Computed values

Calculations on FeGaGe (F-43m) with SevenNet-l3i5 (machine-learned potential) yield a polycrystalline longitudinal sound velocity of 3.402 km s⁻¹, a polycrystalline shear wave velocity of 0.946 km s⁻¹ and a Θ$_D$ (elastic) of 129.4 K.
With PBEsol, we obtain for Mg$_3$Hf$_2$ZrNi$_6$ (Immm) a polycrystalline longitudinal sound velocity of 5.064 km s⁻¹, a polycrystalline shear wave velocity of 2.639 km s⁻¹ and a Θ$_D$ (elastic) of 360.1 K.
With r2SCAN, we obtain for AlN (F-43m) a polycrystalline longitudinal sound velocity of 10.94 km s⁻¹, a polycrystalline shear wave velocity of 6.398 km s⁻¹ and a Θ$_D$ (elastic) of 967.3 K. Experimentally, AlN (P63mc) has a longitudinal speed of sound of 10.72 km/s (ceramic, hot pressed, 2 um grains, 1% voids) and a transverse speed of sound of 6.396 km/s (single crystal, average of measured single-crystal elastic constants). Experimentally, AlN (wurtzite, P63mc) has a Debye temperature of 950 K (0 K, calorimetric).
With PBEsol, we obtain for Ir$_6$Zn$_3$ZrAl$_2$ (Immm) a polycrystalline longitudinal sound velocity of 5.079 km s⁻¹, a polycrystalline shear wave velocity of 2.701 km s⁻¹ and a Θ$_D$ (elastic) of 372.6 K.
Calculations on ordered RuAl$_{0.25}$Ga$_{0.75}$ (Im$\bar{3}$m) with r2SCAN yield a polycrystalline longitudinal sound velocity of 6.141 km s⁻¹, a polycrystalline shear wave velocity of 3.317 km s⁻¹ and a Θ$_D$ (elastic) of 463.6 K.
With PET-OMat-S (machine-learned potential), we obtain for half-Heusler HfIrBi (F-43m) a polycrystalline longitudinal sound velocity of 3.745 km s⁻¹, a polycrystalline shear wave velocity of 1.950 km s⁻¹ and a Θ$_D$ (elastic) of 230.2 K.
With PBEsol, we obtain for Ni$_4$MgIn$_5$Sn$_2$ (P$\bar{4}$2m) a polycrystalline longitudinal sound velocity of 4.300 km s⁻¹, a polycrystalline shear wave velocity of 2.248 km s⁻¹ and a Θ$_D$ (elastic) of 280.0 K.
Calculations on ordered CaCuSb$_{0.5}$As$_{0.5}$ (Imma) with PBEsol yield a polycrystalline longitudinal sound velocity of 4.541 km s⁻¹, a polycrystalline shear wave velocity of 2.612 km s⁻¹ and a Θ$_D$ (elastic) of 315.3 K.